At the vdW-DF2 level, a neutral Li-on-Sc antisite in LiScNiSi (lithium scandium nickel silicide) (F4̄3m) (32-atom host supercell) shows a computed largest eigenvalue gap in the neighborhood of the Fermi level of 0.399 eV and a computed HOMO-LUMO gap of 0.000 eV.
At the rVV10 level, MgCuSb (magnesium copper antimonide) (Cmc2₁) shows a density of states within about 0.4 eV of the Fermi energy of 0.176 states/eV per atom.
At the HSE06 hybrid DFT level, Mg2STe (I-42d) shows a computed band-gap energy of 3.35 eV.
According to r2SCAN meta-GGA, a neutral Te vacancy (next to 1 V and 2 Zr) in a sheet of Zr2VTe6 (27-atom cell) has a density of states within about 0.4 eV of the Fermi energy of 0.360 states/eV per atom, a near-EF spin polarization of 57.54 % and a max. atomic spin moment ms of 2.006 Bohr magnetons.
At the GGA-PBEsol level, Li substituting for Cu (6-fold site) in Cu₄GaP₁₀ (copper gallium phosphide) (R3m) (1 in every 8 substituted) shows a density of states within about 0.4 eV of the Fermi energy of 0.333 states/eV per atom.
According to GGA-PBEsol, the Ta-Nb-Co compound Ta₃Nb₄Co₆ (R3̄m) has a V/N of 13.8 Å3/atom.
At the mTASK level, Br substituting for O (site 4 of 4) in squaric acid (C₂HO₂) (1 in every 16 substituted) shows a computed largest eigenvalue gap in the neighborhood of the Fermi level of 2.026 eV and a computed HOMO-LUMO gap of 1.730 eV.
According to r2SCAN meta-GGA, the (110) surface of Ca5Pd4Ag (P4/mmm) (5.0 Å film) has a density of states within about 0.2 eV of the Fermi energy of 0.388 states/eV per atom.
According to AM05, Ga substituting for Ge in GeSi₂ (P6₃/mmc) (1 in every 12 substituted) has a computed HOMO-LUMO gap of 0.000 eV.
According to r²SCAN+rVV10, a neutral H interstitial in V₂ReMoS₈ (vanadium rhenium molybdenum sulfide) (Pmm2) (24-atom host supercell) has a density of states within about 0.4 eV of the Fermi energy of 0.166 states/eV per atom.
At the GGA-PBEsol level, Cd₂GeSe₄ (I4̄2m) shows a computed lowest direct bandgap of 1.297 eV.
At the r2SCAN meta-GGA level, YHfN2 (R-3m) shows a computed band-gap energy of 0.00 eV.
According to HISS, the (100) surface of BaMgBiH (barium magnesium bismuth hydride) (P4/nmm) (film thickness 7.1 Å) has a CBM depth below vacuum of 2.58 eV.
At the GAM level, Ni₆ZnCdO₁₄ (nickel zinc cadmium oxide) (R3) shows a computed band-gap energy of 0.55 eV.
According to r2SCAN meta-GGA, CuFeSb (P4/nmm) has a density of states within about 0.2 eV of the Fermi energy of 0.389 states/eV per atom, a near-EF spin polarization of -21.28 % and a max. atomic spin moment ms of 2.826 Bohr magnetons. In the lab, CuFeSb (P4/nmm) shows an ordered moment of 1.5 μB (for Fe, neutron powder diffraction).
At the PET-OMAD-S+D3(BJ) (machine-learned potential) level, AlSiS₃ (P3̄1m) shows an elastic tensor component C44 of 5.32 GPa, a maximum zone-centre vibrational frequency of the computational cell of 612.5 cm⁻¹ and a Poisson's ratio (Hill) of 0.245.
According to r2SCAN meta-GGA, the (311) surface of chromium metal (Im3̄m) (film thickness 6.4 Å) has a surface energy σ of 3.98 J/m^2. When Cr (bcc, Im-3m) is measured, the mean surface energy is 2.2 J/m².
According to DFT-LDA, SrPb2O2Br2 (P-1) has a V/N of 23.6 Å3/atom.
At the r2SCAN meta-GGA level, a neutral Sn monovacancy (site 1 of 3) in La-Pt-Ir-Sn compound La₂Pt₃IrSn₄ (C222) (30-atom host supercell) shows a density of states within about 0.4 eV of the Fermi energy of 0.596 states/eV per atom.
According to MS1, a neutral Zn monovacancy (site 4 of 5) in MgZn₅S₃Te₃ (P3m1) (36-atom simulation cell, with respect to the elemental phases) (remark: doubtful: it includes the strain energy of another functional's geometry) has a formation energy E_f of 2.08 eV.
According to r2SCAN meta-GGA, HgPbSn₄TeSSe₄ (Cmmm) has an avg. distance from Hg to its 6 NNs of 3.035 Å.
According to DFT-LDA, the (112̄0) surface of Pt-Au-Ag compound PtAuAg₂ (P6̄m2) (film thickness 8.4 Å) (remark: doubtful: it includes the strain energy of another functional's geometry) has a surface energy σ of 1.91 J/m^2.
According to HSE06 hybrid DFT, the (110) surface of Sc₃Te₂S₂ (C2/m) (film thickness 10.7 Å) has an E_vac − EF of 4.13 eV.
At the HSEsol level, a thin (101)-oriented layer of Ta-Al compound TaAl₆ (~8 Å thick ({771} of the parent cubic lattice), outermost Al replaced by Ga) shows a density of states within about 0.2 eV of the Fermi energy of 0.415 states/eV per atom.